First-principles data

compound & symmetry & method & E$_{form}$ [eV atom⁻¹] & lab value \\
\hline
trigonal Cs$_2$BiTe$_2$I & P$\bar{3}$m1, No. 164 & r2SCAN+rVV10 & -1.1 & - \\
1T-NbS2 & P-3m1 & vdW-DF-cx & -1.1 & NbS2 (phase not stated): formation enthalpy = -356 kJ/mol (298.15 K) \\
trigonal SnO & P31c, No. 159 & r2SCAN+rVV10 & -1.3 & SnO (P4/nmm): formation enthalpy = -280.7 kJ/mol (298 K) \\
B19 AuCd & Pmma, No. 51 & DFT (r2SCAN) & -0.2 & AuCd (phase not stated): formation enthalpy = -9.28 kcal/mol (298.15 K) \\
CuTiO3 & Cc & r2SCAN+U & -2.2 & - \\
monoclinic CuZnO$_2$ & C2, No. 5 & r2SCAN+U & -1.2 & - \\
monoclinic ZrSeS$_2$ & P2$_1$/m, No. 11 & r2SCAN+rVV10 & -1.3 & - \\
Ga5As5H5I2BrCl2 & Pmn21 & HSE06+D3 & -0.4 & - \\
monoclinic ordered Sn$_{0.5}$Si$_{0.5}$As & P2/m, No. 10 & DFT (r2SCAN) & 0.0 & - \\
rhombohedral Mg$_8$TiSn$_7$N$_{16}$ & R$\bar{3}$m, No. 166 & DFT (r2SCAN) & -0.6 & - \\
Sr6PbFe4O10Cl6 & P4/mmm & r2SCAN+U & -2.4 & - \\
orthorhombic ordered Hf$_{0.5}$Ti$_{0.5}$O$_2$ & Pca2$_1$, No. 29 & DFT (r2SCAN) & -3.5 & HfTiO4 (orthorhombic alpha-PbO2 type, disordered, Pbcn): formation enthalpy = -2034 kJ/mol (powder, 298 K, oxide-melt solution calorimetry with tabulated oxide enthalpies) \\
Ba2BiMgO6 & Fm-3m & DFT (r2SCAN) & -2.2 & - \\
Ta6Nb4O7 & P4/mmm & DFT (r2SCAN) & -1.8 & - \\
cubic Ba$_7$Ru$_8$O$_{24}$ & Pm$\bar{3}$m, No. 221 & DFT (r2SCAN) & -1.9 & - \\
tetragonal Sr$_2$TiTaO$_6$ & I4/m, No. 87 & DFT (r2SCAN) & -3.3 & - \\